First-principles data

* PrRh4B4 (No. 137): DFT (r2SCAN) absorption cross section per particle volume (C_abs/V) for a small sphere immersed in water, 400 to 700 nm 15 μm²/μm³, absorption cross section per particle volume (C_abs/V) for a small sphere immersed in water, 700 to 1350 nm 5.1 μm²/μm³
* La3CuAg2 (No. 123): DFT (r2SCAN) mean Bader atomic volume of lanthanum 24.7 Å^3, mean Bader atomic volume of copper 25.3 Å^3, mean Bader atomic volume of silver 30.0 Å^3
* NiPdPtAl (I-4m2): DFT (r2SCAN) average net Bader charge per Ni atom 0.24 e, average net Bader charge per Pd atom -0.77 e, average net Bader charge per Pt atom -1.55 e, average net Bader charge per Al atom 2.07 e
* Cs2GeB4S9 (No. 5): r²SCAN+rVV10 shifted to the HSE06 gap direct absorption edge (α = 1 μm⁻¹) 3.48 eV, computed onset energy in excess of the band gap Eg 0.31 eV, direct absorption edge (α = 10 μm⁻¹) 4.02 eV, coefficient of direct absorption for 589 nm light 0.00 per μm, ideal PCE at 0.5 μm absorber thickness (direct transitions only) 1.3 %
* Ca2PtZn4Ga3 (P-4m2): DFT (r2SCAN) average net Bader charge per Ca atom 1.42 e, average net Bader charge per Pt atom -1.17 e, average net Bader charge per Zn atom -0.14 e, average net Bader charge per Ga atom -0.37 e
* La2CoAu (No. 166): DFT (r2SCAN) average net Bader charge per La atom 1.25 e, average net Bader charge per Co atom -1.36 e, average net Bader charge per Au atom -1.13 e
* Rb2OsO2Br4 (No. 139): r²SCAN+rVV10 computed smallest direct gap including spin–orbit coupling (SOC) 1.89 eV
* ZrVP (P4/nmm): DFT (r2SCAN) mean Bader atomic volume of zirconium 14.8 Å^3, mean Bader atomic volume of vanadium 11.2 Å^3, mean Bader atomic volume of phosphorus 20.1 Å^3
* SrCo2(AsO4)2 (No. 2): r²SCAN+U shifted to the HSE06 gap refractive index in the long-wavelength limit 1.81, high-frequency dielectric constant 3.29, n(589 nm) 1.84, birefringence in the long-wavelength limit 0.038, birefringence value (Δn) at λ = 589 nm 0.041, Abbe coefficient 40
* TiPdSb (F-43m): DFT (r2SCAN) interband ε2 at 0.5 eV 20, interband ε2 at 0.75 eV 11, interband ε2 at 1 eV 8.5, interband ε2 at 1.25 eV 8.5, interband ε2 at 1.5 eV 8.2, interband ε2 at 2 eV 14
* Mn2InGaO6 (No. 146): r²SCAN+U shifted to the HSE06 gap computed onset energy in excess of the band gap Eg 0.16 eV, direct absorption edge (α = 10 μm⁻¹) 1.99 eV, coefficient of direct absorption for 589 nm light 22 per μm, ideal PCE at 0.5 μm absorber thickness (direct transitions only) 23.2 %
* TiMo6 (No. 166): DFT (r2SCAN) Ti-3d N(EF) per eV per Ti atom 0.47, Mo-4d N(EF) per eV per Mo atom 0.36
* BaZn2Sn2 (No. 139): DFT (r2SCAN) V/N 26.0 Å³ per atom [measured: BaZn2Sn2 (P4/nmm): volume 24.92 Å³/atom (diffraction)]
* C6H6BBrO2 (No. 2): r²SCAN+rVV10 elastic modulus c45 -2.0 GPa, elastic modulus c46 1.7 GPa, elastic modulus c56 -0.6 GPa
* Co2Ga2Ge (No. 164): DFT (r2SCAN) computed VBM–CBM gap 0.00 eV
* MgTi2Pd4Zn (No. 166): DFT (r2SCAN) color coordinate L* 75, CIE a* -2, b* coordinate in CIELAB colour space 5, C* (CIELAB color) 6